Within PBE, L10 IrMn is found to have a volume per atom of 13.3 Å^3/atom. As measured, it has a volume of 13.53 Å³/atom (diffraction). Within PET-OMAD-S (machine-learned potential), rhombohedral VGe$_2$Sb (#160) is found to have a formation energy of 0.15 eV atom⁻¹. Within CHGNet 0.3.0 (machine-learned potential), orthorhombic Ti$_2$Ta$_2$NbVC$_6$ (#38) (under uniaxial strain of -4.5% in the [001] direction) is found to have a volume per atom of 10.5 Å^3/atom. LiLaAg2 (P4/mmm) (+1.6% uniaxial strain along [110]) was studied in LDA (VWN), where its density of states N(E) averaged over approximately E$_F$ ± 0.2 eV equals 0.646 states/eV per atom and its average Fermi velocity equals 5.178 10⁵ m/s. Within PBEsol, LaCrO3 (R-3c) is found to have a volume per atom of 11.4 Å^3/atom. Experimentally, it has a volume of 11.79 Å³/atom (diffraction). Within r2SCAN+rVV10, rhombohedral ordered Ga$_{0.5}$Al$_{0.5}$P (#160) (remark: doubtful: it includes the strain energy of another functional's geometry) is found to have a formation energy of -0.62 eV atom⁻¹. orthorhombic ordered Nb$_{0.5}$Ta$_{0.5}$Si (#47) was studied in PET-OMat-S (machine-learned potential) (remark: without LO-TO splitting), where its highest Γ-point phonon frequency equals 383 cm⁻¹. Within PBE, trigonal GaAl$_2$N$_3$ (#156) (under uniaxial strain of +3% in the [0001] direction) is found to have a conduction-band effective mass of 0.22 mₑ. SnGeTe2 (R-3m) (+1.2% biaxial strain in the (0001) plane) was studied in PBEsol (remark: without LO-TO splitting), where its highest Γ-point phonon frequency equals 137 cm⁻¹. Within CHGNet 0.3.0 (machine-learned potential), rhombohedral SnGeSTe (#160) is found to have a frequency of the lowest Γ-point optical mode (negative values denote imaginary frequencies) of -38.36 cm⁻¹. hexagonal AgLi$_2$CuS$_2$ (#187) (under 8 GPa pressure) was studied in PBEsol, where its volume per atom equals 13.7 Å^3/atom. Within PBE, In2GaAlSe6 (R3) is found to have a volume per atom of 24.1 Å^3/atom. Within WC, Li2PdO2 (Immm) is found to have a calculated VBM–CBM gap of 1.18 eV. wurtzite aluminum antimonide (+1.5% equibiaxial strain in (0001)) was studied in PBEsol, where its frequency of the lowest Γ-point optical mode (negative values denote imaginary frequencies) equals 44.45 cm⁻¹. 1T-nickel ditelluride (#164) (-0.75% equibiaxial strain in (10$\bar{1}$0)) was studied in PBE+D3(BJ), where its density of states N(E) averaged over approximately E$_F$ ± 0.2 eV equals 0.526 states/eV per atom, its average Fermi velocity equals 6.220 10⁵ m/s, its energy relative to the unstrained structure equals 0.973 meV atom⁻¹ and its mean biaxial stress (tension positive) equals -0.922 GPa. Within PBE, Mn2HgCd (Fm-3m) (-2.4% uniaxial strain along [111]) is found to have a density of states N(E) averaged over approximately E$_F$ ± 0.2 eV of 0.573 states/eV per atom, an average Fermi velocity of 4.026 10⁵ m/s, a maximum local spin moment of 3.736 μB, an energy relative to the unstrained structure of 5.626 meV atom⁻¹ and a uniaxial stress (+ tensile, − compressive) of -4.274 GPa. 1T-titanium ditelluride (+1% equibiaxial strain in (0001)) was studied in LDA, where its frequency of the lowest Γ-point optical mode (negative values denote imaginary frequencies) equals 103.7 cm⁻¹. Within r2SCAN, In2TeS (Ima2) (+2% uniaxial strain along [100], other dimensions held) is found to have a calculated VBM–CBM gap of 0.29 eV. Within PBEsol, wurtzite indium phosphide (#186) is found to have a calculated VBM–CBM gap of 0.64 eV. In experiments on InP (P63mc), the band gap is 1.42 eV (nanostructure, 300 K, photoluminescence). orthorhombic ordered Sn$_{0.75}$Si$_{0.25}$O$_2$ (#71) (+2.25% biaxial strain parallel to (001), zero out-of-plane strain) was studied in rigid-ion Morse (force field), where its energy relative to the unstrained structure equals 18.37 meV atom⁻¹ and its mean biaxial stress (tension positive) equals 11.17 GPa. Within HSEsol, monoclinic MoV$_3$O$_8$ (#12) is found to have a calculated VBM–CBM gap of 0.00 eV. orthorhombic ordered Sn$_{0.5}$Ge$_{0.5}$O$_2$ (#31) (under uniaxial strain of +1% in the [100] direction) was studied in MACE-MPA-0+D3(BJ) (machine-learned potential), where its energy relative to the unstrained structure equals 0.922 meV atom⁻¹ and its uniaxial stress (+ tensile, − compressive) equals 2.746 GPa. HfTe2 (P-3m1) was studied in r2SCAN, where its density of states N(E) averaged over approximately E$_F$ ± 0.2 eV equals 0.223 states/eV per atom and its average Fermi velocity equals 4.716 10⁵ m/s. A freestanding sheet of ZnTeMoO$_6$ was studied in r2SCAN, where its conduction-band effective mass equals 1.01 mₑ.